compound & symmetry & system & theory & remark & result & measured \\
\hline
Cu6In3Al2GaO12 & P-31m & +2% biaxial strain in the (0001) plane & DFT-PBE & - & cell length a 5.531 angstrom; c-axis lattice parameter 11.54 angstrom; mass density 5.659 g/cm3; mean distance to the closest neighbouring atom 1.922 angstrom; shortest Al–neighbor distance in the first coordination shell 2.030 angstrom; longest Al bond length in the first coordination shell 2.030 angstrom & - \\
In6SbAs5 & P3m1 & - & PBE+D3(BJ) & - & V/N 29.8 Å^3/atom & - \\
lithium lanthanum ruthenium oxide LiLa2RuO6 & P2_1/c & - & DFT-PBE & - & total magnetic moment per atom 0.30 Bohr magnetons per atom & - \\
ordered Ga0.4Al0.6P0.4As0.6 & Imm2 & - & PET-OMAD-S+D3(BJ) (machine-learned potential) & - & V/N 21.2 Å^3/atom & - \\
NaY2Zn8In & Pmm2 & +1.6% uniaxial strain along [001] & CHGNet 0.3.0 (machine-learned potential) & - & V/N 19.5 Å^3/atom & - \\
ordered Ga0.5Al0.5N & P3m1 & (0001) plane strained biaxially by -1.5%, remaining dimensions unchanged & DFT-PBE & - & electron band mass 0.27 m₀ & - \\
Al4S3Se3 & P2/m & -1.5% uniaxial strain along [100] & PBE+D3(BJ) & - & longest Se bond length in the first coordination shell 2.713 angstrom; average lateral strain 0.344 % & - \\
γ-TiH & P4_2/mmc & -1.2% isotropic strain within the (001) plane & MACE-MPA-0 (machine-learned potential) & without LO-TO splitting & highest phonon wavenumber at q = 0 (without LO–TO splitting) 1447 cm⁻¹ & - \\
calcium iron cobalt oxide CaFeCoO4 & Pmmn & - & PBE+U & - & formation energy per atom -2.06 eV atom⁻¹ & - \\
h-BN & - & at a pressure of 3 GPa & rev-vdW-DF2 & - & electron band mass 0.44 m₀ & - \\
ordered Mg0.5Zn0.5O & P-4m2 & applied [110]–[001] shear of +1.8% & rigid-ion Morse (force field) & - & total energy per atom referenced to zero strain 0.752 meV per atom; stress in shear 1.121 GPa & - \\
HfNb5N6 & Cmmm & - & DFT-PBEsol & doubtful: it includes the strain energy of another functional's geometry & formation energy per atom -1.31 eV atom⁻¹ & - \\
CsCl-type TmMg & - & - & DFT (r2SCAN) & - & total magnetic moment per atom 0.77 Bohr magnetons per atom & - \\
Pt-Cu-Sn compound PtCuSn2 & P-3m1 & -0.8% isotropic strain within the (0001) plane & DFT-PBEsol & - & ε_⊥ (normal to the (0001) plane) 0.753 % & - \\
tin sulfide SnS2 & P4_2/nmc & - & B3LYP & - & calculated min. direct gap 2.273 eV & SnS2 (CdI2 type (C6), P-3m1): smallest direct gap = 2.88 eV (direct transition, optical absorption) \\
ordered Hf0.5Zr0.5S2 & - & 2D form & DFT-PBEsol & - & CBM depth below vacuum 5.32 eV & - \\
Ge2PBr & - & sheet, -2.4% uniaxial strain along a shortest lattice vector & PET-OMat-S (machine-learned potential) & - & total energy per atom referenced to zero strain 3.076 meV per atom; uniaxial stress (tension positive) -1.926 N/m & - \\
Fe2AsBr & P-6m2 & at a pressure of 5 GPa & DFT-PBEsol & - & V/N 15.5 Å^3/atom & - \\
HfSi5C6 & P3m1 & - & PET-OMAD-S (machine-learned potential) & - & V/N 11.2 Å^3/atom & - \\
PtCuOSe & R3m & -0.5% isotropic strain within the (10-10) plane & DFT-PBEsol & - & calculated E_gap 0.00 eV & - \\
ordered Ta0.25Nb0.75N & P3m1 & - & PET-OMAD-S (machine-learned potential) & - & compression modulus 304 GPa & - \\
zinc indium gallium oxide Zn3InGaO6 & R3m & - & DFT-PBEsol & - & electron band mass 0.11 m₀ & Zn3InGaO6 (R-3m): electron mass = 0.2 m_e (Seebeck coefficient against carrier density) \\
wurtzite AlSb & P6_3mc & - & PBE+D3(BJ) & - & isotropic shear modulus μ (Hill approximation) 28.37 GPa; Young's modulus E in the Hill approximation 72.51 GPa; elastic stiffness coefficient c11 96.46 GPa; elastic stiffness coefficient c12 38.10 GPa; elastic stiffness coefficient c13 27.00 GPa & AlSb (zincblende, F-43m): shear modulus = 31.1 GPa (isotropic polycrystal average), Young's modulus = 79.4 GPa (isotropic polycrystal average) \\
ordered InGa0.5Al0.5Se3 & P-6m2 & - & PBE+D3(BJ)-ATM & - & elastic stiffness coefficient c44 28.73 GPa; Hill-averaged Poisson ratio 0.360; polycrystalline longitudinal elastic wave velocity v_l 4.016 km s⁻¹; shear sound speed (polycrystalline) 1.881 km s⁻¹; Θ_D (elastic) 216.8 K & - \\